Pb$_7$O$_4$(BO$_3$)Br$_3$ (space group #15) by PBE0 => energy of formation -1.33 eV/atom
Ba5Nb4O15 (space group P-3m1), on the r2SCAN structure by G0W0@r2SCAN => calculated band gap 4.51 eV; vs expt.: band gap = 3.85 eV (layered perovskite)
ZrAu$_2$ (space group #139) by optB88-vdW => volume 19.0 Å³/atom
polydymite (Ni$_3$S$_4$) by GGA-PBE => net moment 0.00 μB/atom
Ca$_3$Al$_2$Si$_3$O$_{12}$ garnet by vdW-DF2 => longitudinal speed of sound 9.05 km/s, transverse speed of sound 5.33 km/s, Debye temperature 791 K; vs expt.: longitudinal speed of sound = 9.31 km/s (grossular, 298 K, Voigt-Reuss-Hill average), transverse speed of sound = 5.43 km/s (grossular, 298 K, Voigt-Reuss-Hill average), Debye temperature = 819 K (298 K, from elastic constants)
eulytite-type Bi$_4$Ge$_3$O$_{12}$ by r²SCAN => lattice constant a 10.551 Å; vs expt.: a = 10.513 Å (X-ray diffraction)
defect chalcopyrite HgIn$_2$Te$_4$, structure relaxed with r2SCAN+rVV10 by an optimally tuned hybrid with spin-orbit coupling => calculated least direct gap 1.12 eV; vs expt.: band gap = 0.86 eV
β-Cs$_2$SO$_4$ by AM05 => lattice constant a 8.437 Å, lattice constant b 6.276 Å, lattice constant c 11.050 Å; vs expt.: a = 8.218, b = 6.244, c = 10.916 Å (diffraction, on the paper's own axes)
Li$_2$In$_2$GeS$_6$ (space group #9) by LAK => lattice constant a 12.443 Å, lattice constant b 7.204 Å, lattice constant c 12.405 Å, cell angle β 110.24 degrees; vs expt.: a = 12.165, b = 7.084, c = 12.131 Å (single crystal, 296 K, single-crystal diffraction, on the paper's own axes)
zinc-blende CdTe (space group F-43m) by r2SCAN+rVV10 => bulk modulus 42 GPa; vs expt.: bulk modulus = 42 GPa (cubic ZnS type, mean cation polyhedral modulus, equals crystal's by symmetry)
Li$_2$B$_4$O$_7$ (space group #110) by r2SCAN+D3 => electronic permittivity 2.55
rocksalt CsH (space group #225) by GGA-PBEsol => lattice constant a 6.248 Å; vs expt.: a = 6.38 Å (NaCl type (B1))